HSE06 gives tetragonal VPbO₃ a largest spin moment on one atom of 1.010 μB.
PBE+U gives Na2Cr6O13 in C2/m a lattice constant a of 14.85 Å, a lattice constant b of 3.795 Å, a lattice constant c of 9.062 Å and a β of the conventional cell of 99.00 °.
rSCAN predicts that a sheet of Mo2ReS6 has a work function of 4.47 eV.
PBE predicts that PbAl₂CaO₆ in P4/mmm has a volume of 10.9 Å³/atom.
rev-vdW-DF2 gives WZrSeTe3 in P3m1 a volume of 26.5 Å³/atom.
LDA gives Ge₂Si in Imm2 (at 2 GPa) a volume of 20.5 Å³/atom.
PET-OMat-S (machine-learned potential) predicts that SnGePb₁₂ in R3m has a volume of 41.5 Å³/atom.
PBE predicts that ZrSnSr₂O₆ in Amm2 (at 8 GPa) has a volume of 13.6 Å³/atom.
MACE-MPA-0 (machine-learned potential) predicts that PdO (palladium(II) oxide) in P6₃mc has a volume of 12.6 Å³/atom. As measured, PdO (P42/mmc) has a volume of 12.23 Å³/atom (diffraction).
PBEsol gives HfSiO₄ (hafnium silicate) in P321 a volume of 20.4 Å³/atom. Measurements on HfSiO4 (I41/amd) find a volume of 10.73 Å³/atom (diffraction).
r2SCAN gives a free-standing 2D crystal of Zr₃Cl₄F₂ (+1.5% uniaxial strain in its plane, at right angles to a shortest lattice vector) an ionization potential of 4.19 eV.
HSE06 gives LuScO2Br2 in P4mm a calculated band gap of 4.85 eV.
optB88-vdW predicts that Ru₂CaBaO₆ in I4̄2m (on the lattice of SrCaRu2O6) has a density of states within about 0.2 eV of the Fermi level of 0.538 states/eV per atom, a spin polarisation near the Fermi level of -19.06 % and a largest spin moment on one atom of 1.132 μB.
PBEsol predicts that Zn₃Mg₂S₄Se in R3m (+4.5% biaxial strain in the (0001) plane, other dimensions held) has a mean distance to the nearest neighbour of 2.408 Å, a shortest distance from Mg to its first shell of neighbours of 2.481 Å and a longest distance from Mg to its first shell of neighbours of 2.641 Å.
TPSS predicts that Hf₂SrBaO₆ in P4/mmm (at 3 GPa) has a calculated smallest direct gap of 4.050 eV.
r2SCAN+rVV10 predicts that AlIn₃N₂As₂ in R3m (remark: doubtful: it includes the strain energy of another functional's geometry) has a formation energy of -0.14 eV/atom.
PBE predicts that Hf₃GeO₈ in P4̄m2 (at 12 GPa) has an electron effective mass of 0.36 m_e.
LAK gives MoNbN₂ in P3̄m1 (+1% biaxial strain in the (10-10) plane) a density of states within about 0.2 eV of the Fermi level of 0.383 states/eV per atom and a mean Fermi velocity of 6.101 10⁵ m/s.
PBE+D4 predicts that Zn₃CdMgTe₅ in R3m has a calculated band gap of 0.92 eV.
r2SCAN predicts that L12 Pt₃Pd has a density of states within about 0.2 eV of the Fermi level of 1.734 states/eV per atom.
PBE gives Ti₂PbSrO₆ in P4/mmm (-3% uniaxial strain along [001]) a lattice constant a of 3.985 Å, a lattice constant c of 7.673 Å, a density of 6.630 g/cm³, a mean distance to the nearest neighbour of 2.116 Å, a shortest distance from Pb to its first shell of neighbours of 2.792 Å and a longest distance from Pb to its first shell of neighbours of 2.818 Å.
PBEsol+U predicts that GeSiO₄ in P3̄m1 has a calculated smallest direct gap of 3.429 eV.
SevenNet-l3i5 (machine-learned potential) predicts that AgNaCl₂ in P4/mmm (+0.8% biaxial strain in the (110) plane) has a volume of 22.7 Å³/atom.
GLLB-SC gives AlB₃N₂P₂ in P3m1 (remark: doubtful: the gap is so narrow that the bands may be inverted) a hole mass (harmonic mean over directions) of 0.103 m_e.
r2SCAN gives TaGe in P6₃/mmc a volume of 21.8 Å³/atom.
PET-MAD-S 1.6 (machine-learned potential) predicts that Na₆CS in Pmmm has a volume of 26.2 Å³/atom.
PBE gives Y2SeTe2 in P-6m2 (on the lattice of Y2STe2) a calculated smallest direct gap of 1.481 eV.
GFN1-xTB (tight binding) gives SiSn in Imm2 (+1% uniaxial strain along [100]) a volume of 27.3 Å³/atom.
BLYP gives V₄N in Pm3̄m a formation energy of -0.42 eV/atom.
MACE-MPA-0 (machine-learned potential) gives B3Al3As3Bi2Sb in Cm a lowest optical phonon at the zone centre (negative if imaginary) of 70.56 cm⁻¹.
AM05 gives 4H-silicon carbide in P6₃mc (at 6 GPa) a calculated smallest direct gap of 3.254 eV. In experiments on SiC (3C, F-43m) at ambient pressure, the smallest direct gap is 6.0 eV (298 K).
revPBE predicts that InPdSi in I4mm has a density of states within about 0.2 eV of the Fermi level of 0.414 states/eV per atom.